Computed values

Co2HfGe2 in I4/mmm | r2SCAN meta-GGA | density of states within about 0.2 eV of the Fermi level: 0.522 states/eV per atom
Pd5S in C2/m | GGA-PBEsol | density of states within about 0.2 eV of the Fermi level: 0.820 states/eV per atom | shear modulus (Hill average): 46.01 GPa | Young's modulus (Hill average): 127.2 GPa | Poisson's ratio (Hill average): 0.382 | longitudinal speed of sound in a polycrystal: 4.721 km/s | transverse speed of sound in a polycrystal: 2.062 km/s
Co4 Ge4 Ni1 Ru1 in P4/mmm | GGA-PBEsol | density of states within about 0.2 eV of the Fermi level: 0.919 states/eV per atom | spin polarisation near the Fermi level: -37.08 % | largest spin moment on one atom: 0.558 μB
CoPt2PdSi4 in Pm | r2SCAN meta-GGA | density of states within about 0.2 eV of the Fermi level: 0.256 states/eV per atom
Ta3Pd2 in I4/mmm, +3% biaxial strain in the (100) plane | AM05 | density of states within about 0.2 eV of the Fermi level: 0.716 states/eV per atom | energy relative to the unstrained cell: 12.02 meV/atom | mean in-plane stress, positive in tension: 2.844 GPa
β-W-type Nb3In, +2% biaxial strain in the (001) plane | rev-vdW-DF2 | density of states within about 0.2 eV of the Fermi level: 1.560 states/eV per atom
B2 NiAl in Pm-3m | AM05+SOC | density of states within about 0.2 eV of the Fermi level: 0.415 states/eV per atom | mean Fermi velocity: 7.309 10⁵ m/s | shear modulus (Hill average): 81.53 GPa | Young's modulus (Hill average): 211.3 GPa | elastic constant C11: 225.3 GPa | elastic constant C12: 146.1 GPa [experimental value: shear modulus = 70 GPa (single crystal, aggregate average of measured single-crystal constants), Young's modulus = 206 GPa (B2), C11 = 212 GPa (B2, single crystal, 298 K), C12 = 135.4 GPa (single crystal)]
intermetallic CaMg2La in Fm-3m | GW (G0W0@PBEsol) | density of states within about 0.2 eV of the Fermi level: 0.833 states/eV per atom | mean Fermi velocity: 4.217 10⁵ m/s
aluminum telluride AlTe in Fm-3m | WC+SOC | density of states within about 0.2 eV of the Fermi level: 0.439 states/eV per atom | mean Fermi velocity: 9.947 10⁵ m/s
intermetallic Fe4NiGa2 in R-3m, -1.5% biaxial strain in the (0001) plane | GGA-PBEsol | density of states within about 0.2 eV of the Fermi level: 0.423 states/eV per atom | spin polarisation near the Fermi level: 18.22 % | largest spin moment on one atom: 2.174 μB | mean in-plane stress, positive in tension: -7.059 GPa
ε-Cu3Sn in Pmmn, -2.4% uniaxial strain along [010] | WC | density of states within about 0.2 eV of the Fermi level: 0.265 states/eV per atom
intermetallic Pd3Sn in P63/mmc, on the lattice of Ag3Sn | SCAN+rVV10 | density of states within about 0.2 eV of the Fermi level: 0.400 states/eV per atom
Ti4N3 in I4/mmm, at 10 GPa | GGA-PBEsol | density of states within about 0.2 eV of the Fermi level: 0.514 states/eV per atom
Al2 Ga1 Ir2 Pd1 Zr3 in Amm2 | GGA-PBEsol | density of states within about 0.2 eV of the Fermi level: 0.447 states/eV per atom
intermetallic Ir3PtAl4 in R-3m | GGA-PBEsol | density of states within about 0.2 eV of the Fermi level: 0.716 states/eV per atom
intermetallic Co4Ni5Pt in Amm2, +3.6% shear strain between [100] and [001] | GGA-PBEsol | density of states within about 0.2 eV of the Fermi level: 1.087 states/eV per atom | spin polarisation near the Fermi level: -67.91 % | largest spin moment on one atom: 1.754 μB | energy relative to the unstrained cell: 6.944 meV/atom | shear stress: 5.625 GPa